DFT results

zinc-blende SiGe (F-43m) | HSE06@PBE | calculated smallest valence-to-conduction band gap at the same k-point: 2.142 eV
monoclinic AlGa2In3N6 (Cm), uniaxially strained by +0.5% along [001] | SevenNet-0 (machine-learned potential) | atomic volume: 13.7 Å³ per atom
rhombohedral ordered ZnSn0.5Ge0.5O3 (R3), under biaxial strain of +3% in the (0001) plane | rigid-ion Morse (force field) | atomic volume: 10.6 Å³ per atom
monoclinic Ir3Te5Se (Cm), under biaxial strain of +0.8% in the (010) plane | GGA-PBE | atomic volume: 24.1 Å³ per atom
hexagonal manganese arsenide | LAK (remark: doubtful: it includes the strain energy of another functional's geometry) | E_form: -0.27 eV/atom; vs experiment: formation enthalpy -57.7 kJ/mol (NiAs type, 298 K)
rhombohedral MoSTe (R3m), under biaxial strain of -3% in the (0001) plane | PBE+D3(BJ) | lattice parameter a: 3.223 Å | c-axis lattice parameter: 19.45 Å | crystal density: 7.279 g cm⁻³ | mean nearest-neighbor separation: 2.495 Å | minimum distance from Mo to its nearest neighbors: 2.394 Å | largest Mo–ligand distance in the first coordination shell: 2.697 Å
monoclinic ordered W0.5Mo0.5O3 (Pm), under biaxial strain of +3% in the (001) plane | revPBE (remark: doubtful) | directional harmonic mean hole mass ⟨1/m_h*⟩⁻¹: 1.946 m_0
hexagonal titanium dioxide (TiO2) (P6_222) | HSE | calculated band gap: 4.88 eV; vs experiment: TiO2 (anatase, I41/amd): band gap 3.2 eV (bulk value)
TiRuO4 (P21/c) | GGA-PBEsol | minimum distance from Ti to its nearest neighbors: 1.966 Å | largest Ti–ligand distance in the first coordination shell: 2.042 Å
TiWAs2 (Imm2), -0.5% biaxial strain in the (010) plane | GGA-PBEsol | energy relative to the unstrained structure: 0.693 meV atom⁻¹ | average of the two in-plane principal stresses (tension taken as positive): -1.280 GPa
tetragonal lithium indium diselenide (LiInSe2) (P-4m2) | GGA-PBEsol | electron band mass: 0.15 m_0
tetragonal palladium silicide (Pd2Si) (I4/mmm) | GGA-PBE | basal-plane resistivity scaling figure of merit (ρ_0λ): 13.49 10⁻¹⁶ Ω m² | ρλ along the c-axis: 6.849 10⁻¹⁶ Ω m²
monoclinic NbTa5N6 (Cm), uniaxially strained by -2% along [010] | GGA-PBE | atomic volume: 11.4 Å³ per atom
In2GaAlSb4 (R3m) | r²SCAN (remark: doubtful: the gap is so narrow that the bands may be crossed or inverted) | calculated smallest valence-to-conduction band gap at the same k-point: 0.075 eV
orthorhombic SnHfO4 (Cmmm), uniaxial strain ∥ [001]: +1%, transverse dimensions constant | GGA-PBE | min. optical phonon freq. at Γ (imag. as negative): 114.6 cm⁻¹
NbTaTi2Si4 (Pmm2) | DFT-LDA | average DOS within approximately ±0.2 eV of the Fermi level: 0.548 states/eV per atom
ZrTiO4 (P21/m) | PET-OMat-S (machine-learned potential) | atomic volume: 12.0 Å³ per atom
simple cubic tin | PET-OMAD-S (machine-learned potential) | bulk modulus: 50 GPa; vs experiment: Sn (white, I41/amd): bulk modulus 55 GPa
rhombohedral gallium(II) sulfide (GaS) (R3m) | PBE+D3(BJ) | crystal density: 3.951 g cm⁻³ | mean nearest-neighbor separation: 2.341 Å | lattice parameter a: 3.588 Å | c-axis lattice parameter: 23.02 Å | average nearest-neighbor distance at the 3-coordinate S site: 2.341 Å; vs experiment: a = 3.601, c = 23.38 Å (3-layer polytype, powder, X-ray diffraction); GaS (P63/mmc): density 3.86 g/cm³ (298 K)
trigonal Ga2AlIn3P6 (P31m) | vdW-DF-cx (remark: doubtful: it includes the strain energy of another functional's geometry) | E_form: -0.27 eV/atom
orthorhombic PdTiSi2 (Pmc2_1) | GGA-PBE | lattice parameter a: 3.749 Å | b: 10.23 Å | c-axis lattice parameter: 6.219 Å | crystal density: 5.859 g cm⁻³ | mean nearest-neighbor separation: 2.481 Å | minimum distance from Si to its nearest neighbors: 2.407 Å
3R-CaSi2 (R-3m) | r²SCAN | atomic volume: 22.5 Å³ per atom; vs experiment: CaSi2 (P-3m1): volume 22.25 Å³/atom (diffraction)
orthorhombic ScLaS3 (Pnma), under biaxial strain of -1.5% in the (010) plane | GGA-PBEsol | directional harmonic mean hole mass ⟨1/m_h*⟩⁻¹: 0.455 m_0 | energy relative to the unstrained structure: 4.740 meV atom⁻¹ | average of the two in-plane principal stresses (tension taken as positive): -2.253 GPa
tetragonal lithium indium oxide, under biaxial strain of -1.5% in the (001) plane | r2SCAN+rVV10 | atomic volume: 10.7 Å³ per atom
monoclinic CSi3 (Pm) | rev-vdW-DF2 | average DOS within approximately ±0.4 eV of the Fermi level: 0.139 states/eV per atom
SrGaGeH (P3m1), -1% biaxial strain in the (10-10) plane | PET-OMat-S+D3(BJ) (machine-learned potential) | min. optical phonon freq. at Γ (imag. as negative): 128.1 cm⁻¹
orthorhombic ordered CoSn0.5Si0.5 (Imm2), under biaxial strain of -3% in the (100) plane | WC | calculated band gap: 0.00 eV
monoclinic Pb3SSe2 (C2/m) | HSEsol | calculated smallest valence-to-conduction band gap at the same k-point: 0.723 eV
HfZr2SnO8 (I-42m) | PET-OMat-S (machine-learned potential) | atomic volume: 11.6 Å³ per atom
triclinic ordered TaWSe3.5Te0.5 (P1), uniaxially strained by +2.4% along [001] | r2SCAN+D3(BJ) (remark: doubtful) | average DOS within approximately ±0.4 eV of the Fermi level: 0.452 states/eV per atom
orthorhombic Ti3NbC2Si2 (Pmm2) | optB88-vdW | E_form: -0.33 eV/atom
sylvanite (AgAuTe4) | PET-OMAD-S+D3(BJ) (machine-learned potential) (remark: doubtful: it relaxed to a cell whose proportions differ from the given one's by over 8%; without LO-TO splitting) | top zone-centre optical mode: 151 cm⁻¹; vs experiment: highest zone-centre phonon 158 cm⁻¹ (300 K, polarized Raman)